DFT results

At the DFT (PBEsol) level, silicon (Si) shows a static εr of 13.3. Experimentally, it has a static permittivity of 11.8 (pure).
At the HSEsol level, siderite (iron carbonate) (R-3c) shows an optical dielectric constant of 3.28.
According to HSE06 hybrid DFT, C40 niobium disilicide (P6_222) has an average volume per atom of 14.4 Å³ per atom. Experiment gives it a volume of 14.60 Å³/atom (diffraction).
According to HSE06 hybrid DFT, CeCo3B2 (P6/mmm) has a Ce spin moment of 1.02 μ_B and a Co spin moment of 1.46 μ_B.
According to HSEsol, hexagonal lanthanum bromide has an average volume per atom of 30.5 Å³ per atom. When it is measured, the volume is 30.98 Å³/atom (diffraction).
At the SCAN level, rock-salt strontium sulfide (Fm-3m) shows an E_form of -2.45 eV per atom. Experimentally, it has a formation enthalpy of -108.1 kcal/mol (NaCl type).
According to DFT (PBEsol), hambergite (Be2(BO3)(OH)) has an average volume per atom of 8.2 Å³ per atom. In the lab, Be2(BO3)(OH) (Pbca) shows a volume of 8.26 Å³/atom (diffraction).
According to optB88-vdW, thorium dioxide (ThO2) (Fm-3m) has an orientation-averaged shear modulus G of 89.8 GPa, a polycrystalline elastic modulus E of 233 GPa, an effective isotropic Poisson ratio of 0.299, a second-order elastic constant C11 of 355 GPa, a second-order elastic constant C12 of 112 GPa and a second-order elastic constant C13 of 112 GPa. In the lab, it shows a shear modulus of 100.6 GPa (ceramic, pore-free), a Young's modulus of 240.4 GPa (fluorite, 298 K, sample density 9.722 g/cc), a Poisson's ratio of 0.284 (single crystal), a C11 of 367 GPa (cubic, single crystal, 298 K) and a C12 of 106 GPa (cubic, single crystal, 298 K).
According to B3LYP, Na2MnGe2Se6 (I4/mcm) has an average volume per atom of 30.2 Å³ per atom. Experimentally, it has a volume of 26.19 Å³/atom (153 K, diffraction).
At the AM05 level, Ba5Nb4O15 (P-3m1) shows an average volume per atom of 14.2 Å³ per atom. In the lab, it shows a volume of 14.28 Å³/atom (298 K, diffraction).
According to PBE0, iron trigallide (FeGa3) (P4_2/mnm) has a lattice parameter along the a axis of 6.184 Å and a c-axis length of 6.455 Å. Measurements on FeGa3 (P42/mnm) find a = 6.267, c = 6.56 Å (tetragonal, powder XRD).
According to r2SCAN+D3, CuSiO3·H2O (R-3) has an average volume per atom of 9.8 Å³ per atom. In the lab, it shows a volume of 9.34 Å³/atom (diffraction).
At the r2SCAN+D3 level, CdCl2-type ferrous chloride (remark: D3 may have made this false) shows a lattice parameter along the a axis of 3.548 Å and a c-axis length of 17.468 Å. Experiment gives it a = 3.593, c = 17.58 Å (lawrencite, 298 K, X-ray diffraction).
At the revPBE+D3 level, diiron phosphide (Fe2P) (P-62m) shows a bulk modulus B0 of 228 GPa. Experimentally, Fe2P (P-62m) has a bulk modulus of 165 GPa (powder).
According to HSE06 hybrid DFT, bismuth germanate (Bi4Ge3O12) (I-43d) has an E_form of -1.48 eV per atom.
According to MS2, scheelite-type barium molybdate has an average volume per atom of 16.7 Å³ per atom. As measured, BaMoO4 (I41/a) has a volume of 16.67 Å³/atom (298 K, diffraction).
At the AM05 level, strontium nitrate (Sr(NO3)2) (Pa-3) shows a lattice parameter along the a axis of 7.853 Å. As measured, it has a = 7.83 Å (G2_1 type, cubic).
According to r2SCAN+rVV10, K2EuGeSe5 (P2_1/c) has a magnetic moment of 0.78 μB per atom.
At the r2SCAN-L level, SmRh2 (Fd-3m) (remark: 4f moments left out) shows a magnetic moment of 0.00 μB per atom. As measured, it has a saturation moment per atom of 0.177 μB (cubic Laves).
According to MS2, TiBr2 (P-3m1) has a lattice parameter along the a axis of 3.864 Å and a c-axis length of 6.661 Å. Experiment gives TiBr2 (P-3m1) a = 3.629, c = 6.492 Å (CdI2 type).
According to MS2, wolframite-type manganese tungstate has a calculated lowest direct bandgap of 1.64 eV.
At the HSE06+D3 level, CuFeS2 (I-42d) (remark: D3 may have made this false) shows an average volume per atom of 17.8 Å³ per atom. When CuFeS2 (I-42d) is measured, the volume is 18.22 Å³/atom (diffraction).
According to DFT (PBE), CePt2 (Fd-3m) has an E_form of -1.00 eV per atom.
According to PBE+D3, orthoferrite TbFeO3 (remark: of the electrons alone, at long wavelengths) has a RI of 3.47 and an optical birefringence of 0.224.
According to r2SCAN0, Hf2Au (I4/mmm) has an average volume per atom of 20.3 Å³ per atom. In the lab, it shows a volume of 20.19 Å³/atom (diffraction).
At the rVV10 level, phosphorus pentaselenide (P2Se5) (P2_1/c) shows a lattice parameter along the a axis of 7.009 Å, a lattice constant b of 20.337 Å, a c-axis length of 5.770 Å and a unit cell parameter beta of 113.61 degrees.
At the r2SCAN+D3 level, cubic cesium hexabromostannate shows a lattice parameter along the a axis of 10.840 Å. Measurements on Cs2SnBr6 (Fm-3m) find a = 10.79 Å (J1_1 (K2PtCl6 type), diffraction).
According to HSE06 hybrid DFT, pyrochlore yttrium dititanate has a second-order elastic constant C33 of 371 GPa, a second-order elastic constant C44 of 107 GPa and a second-order elastic constant C66 of 107 GPa. In the lab, it shows a C44 of 97.2 GPa (at room temperature, by resonant ultrasound spectroscopy, on a single crystal).
At the DFT (PBEsol) level, C14 LaOs2 shows a lattice parameter along the a axis of 5.317 Å and a c-axis length of 9.154 Å. As measured, it has a = 5.419, c = 9.083 Å (MgZn2 type (C14)).
At the PBE0 level, CASN (CaAlSiN3) (Cc) shows a calculated lowest direct bandgap of 5.51 eV. Measurements on CaAlSiN3 (orthorhombic, Cmc21) find a band gap of 4.91 eV.
At the PBE+D3 level, AgAuTe4 (P2/c) shows a bulk modulus B0 of 40 GPa. Experimentally, it has a bulk modulus of 41.1 GPa (low-pressure monoclinic P2/c, single crystal, 300 K, high-pressure XRD).
At the rVV10 level, Heusler Ni2TiGa shows a lattice parameter along the a axis of 5.918 Å. In experiments on it, a = 5.88 Å (diffraction).